First-principles data

formula; space group; case; theory; remark; result; experiment
In4P2AsSb; P3m1; -1% biaxial strain in the (0001) plane; vdW-DF2; -; frequency of the lowest Γ-point optical mode (negative values denote imaginary frequencies) 29.14 cm-1; -
PtNiO4; #10; -; r2SCAN+D3(BJ); -; formation enthalpy -0.7 eV atom⁻¹; -
HfSiC2; #26; -1.2% biaxial strain parallel to (001); HSE; -; "cell length a 3.299 Å; unit-cell edge length b 6.088 Å; unit-cell parameter c 4.961 Å; density ρ 7.686 g/cm3; mean NN distance 1.933 Å; smallest first-neighbour distance of carbon 1.843 Å"; -
Sc2HfMn; #123; -; WC; -; "DOS near E_F (about ±0.2 eV) 1.636 states/eV per atom; average Fermi velocity 2.085 10⁵ m/s; near-E_F spin polarization -36.92 %; largest on-site spin moment 1.702 Bohr magnetons"; -
AlNbO4; Cmmm; -; r2SCAN+D3(BJ); -; "m_h* (harmonic average over directions) 1.634 m₀; total energy with respect to the I-4m2 structure -29.68 meV per atom"; -
ZnAl2ZrN4; #6; -; GGA-PBEsol; -; static ε_r 11; -
InPS2Se2; C2; -; GGA-PBEsol; -; static ε_r 11; -
sodium hexafluorozirconate (Na2ZrF6); #189; -; BLYP; doubtful; electron band mass 2.01 m₀; -
Ca4Si2Se7S; #6; -; GGA-PBEsol; -; "m_h* (harmonic average over directions) 0.888 m₀; arithmetic mean of the Voigt and Reuss shear moduli 19.30 GPa; Hill-averaged Young's modulus 49.55 GPa; highest zone-center phonon frequency of the computed cell 473.6 cm-1; enthalpy of mixing ΔH_mix from the Ama2 end members Ca2SiS4 and Ca2SiSe4 -6.77 meV per atom; isotropic Poisson ratio (VRH) 0.284"; -
4H-ZnS; P63mc; +0.8% uniaxial strain along [0001]; HSE; -; calculated minimum direct band gap 3.394 eV; unstrained ZnS (4H, P63mc): band gap = 3.85 eV
SrCaCo4Ge4; #65; -; HSE; without LO-TO splitting; ω_max(Γ) 309 cm-1; -
TiMnGa; #107; -; HSE; -; electron band mass 0.47 m₀; -
ZrMn2As2; #139; -; MS-PBEl; -; "DOS near E_F (about ±0.2 eV) 0.640 states/eV per atom; near-E_F spin polarization 7.89 %; largest on-site spin moment 2.941 Bohr magnetons"; -
VPd2; #71; -0.8% [001] uniaxial strain; MEAM (force field); -; V/N 14 Å³/atom; unstrained VPd2 (Immm): volume = 14.18 Å³/atom (diffraction)
Hf4Mo; R-3m; -; SCAN+rVV10; -; V/N 20 Å³/atom; -
SrCdC2N4; #166; superlattice period 1 + 1; r²SCAN; -; V/N 15 Å³/atom; -